Calculated properties

[evGW0@r2SCAN] MgHgZn2Te4 (#8): calculated band gap = 1.75 eV
[r2SCAN] KBe2BO3F2 (#155), -0.75% biaxial strain in the (10-10) plane: static k value = 5.1
[r2SCANh] Se (#154): calculated minimum vertical band gap = 1.976 eV [experimental value: Se (β, P21/c): band gap 1.74 eV]
[HSE06+D3] GaBiCl6 (#149): calculated minimum vertical band gap = 4.659 eV
[HSE06] Zn2Cd3HgO6 (P1): volume = 14.9 Å³ per atom
[r2SCAN+D3(BJ)] HfZr2TiO8 (I-42m): calculated band gap = 3.92 eV
[r2SCAN+D3(BJ)] CdNSe3 (#148): calculated band gap = 0.00 eV
[r2SCAN+D3(BJ)] Cd2Zn3S3Se2 (#160): average electron effective mass = 0.15 m₀
[HSE06] Al2GaB2P5 (#8): min. optical phonon freq. at Γ (imag. as negative) = 109.2 cm⁻¹
[MACE-MPA-0 (machine-learned potential)] Mg2Cu3Sb (R-3m): K_0 = 79 GPa
[SevenNet-0 (machine-learned potential)] TaZrVN3 (P-6): K_0 = 240 GPa
[PBEsol] ScSi2TaO8 (I-4m2): volume = 10.3 Å³ per atom
[HSE06] HfTiNbSn (#99) (remark: without LO-TO splitting): highest phonon wavenumber at q = 0 (without LO–TO splitting) = 259 cm⁻¹
[r2SCAN] LiSc2TaO6 (#14): calculated minimum vertical band gap = 4.524 eV
[HSE06] Sc2PdAu (#123): formation energy per atom = -0.95 eV per atom
[vdW-DF2] YSn2N3 (#164): C44 = 24.48 GPa, ν_VRH = 0.396, polycrystalline P-wave velocity = 4.725 km/s, polycrystalline transverse sound velocity = 1.963 km/s, Debye temperature derived from elastic moduli = 263.0 K
[HSE06] Pt6InGe (#123): calculated band gap = 0.00 eV
[PET-OMat-S (machine-learned potential)] TiRuPtAl (#119): volume = 14.6 Å³ per atom
[r2SCAN+D3(BJ)] W2Ta2S7Se (P3m1): volumetric mass density = 7.520 g/cc, mean NN distance = 2.444 angstrom, lattice constant a = 3.259 angstrom, lattice parameter c = 24.80 angstrom, average distance from the Ta site to its 6 nearest neighbors = 2.475 angstrom
[PET-OMat-S (machine-learned potential)] Mg3NbN3 (#63): G_H = 49.17 GPa, Young's modulus (Voigt–Reuss–Hill average) = 127.6 GPa, maximum phonon frequency at Γ (simulation cell) = 802.6 cm⁻¹, ν_VRH = 0.298, polycrystalline P-wave velocity = 6.784 km/s, polycrystalline transverse sound velocity = 3.641 km/s
[r2SCAN] SrAgIn (Imm2): DOS within ~0.2 eV of E_F = 0.516 states/eV per atom, free-carrier plasma energy averaged over all directions = 3.503 eV, direction-averaged ρλ = 23.29 10⁻¹⁶ Ω m²
[r2SCAN] Mg2Y6Ga3Si (#107), -1.6% biaxial strain in the (001) plane: DOS within ~0.4 eV of E_F = 0.588 states/eV per atom, elastic strain energy = 3.014 meV per atom, average in-plane normal stress (+ tensile, − compressive) = -1.082 GPa
[v2-sregTM] BaCuAlSi2 (#119): DOS within ~0.2 eV of E_F = 0.240 states/eV per atom
[PBEsol] TaWC (Cm): DOS within ~0.2 eV of E_F = 0.364 states/eV per atom
[PBEsol] RbCdInBr6 (P312) (remark: without LO-TO splitting): highest phonon wavenumber at q = 0 (without LO–TO splitting) = 185 cm⁻¹
[PBEsol] 33R-SiC (#160), +1.5% biaxial strain in the (0001) plane (remark: without LO-TO splitting): highest phonon wavenumber at q = 0 (without LO–TO splitting) = 929 cm⁻¹ [experimental value: unstrained SiC (3-layer polytype, F-43m): highest zone-centre phonon 795 cm⁻¹ (Raman)]
[r2SCAN] Na4CuI5 (#71): formation energy per atom = -1.27 eV per atom
[HISS+SOC] Ga5Al3N7P (#156) (remark: doubtful: the k-points may have missed a band edge, or a crossing of bands): calculated minimum vertical band gap = 0.175 eV
[PBEsol] Al2WMo (#99): volume = 15.1 Å³ per atom
[PET-OMat-S+D3(BJ) (machine-learned potential)] Mg2CdO3 (#15): volume = 10.8 Å³ per atom
[r2SCAN] SrZrCu2Zn2 (#164): formation energy per atom = -0.22 eV per atom
[PBEsol] SrSbPO6 (P312), on the lattice of SrSbAsO6: min. optical phonon freq. at Γ (imag. as negative) = 112.5 cm⁻¹, mean clamped-ion dielectric constant = 3.544, long-wavelength index of refraction (isotropic average) = 1.883, birefringence n_∥ − n_⊥ relative to the optic axis = -0.241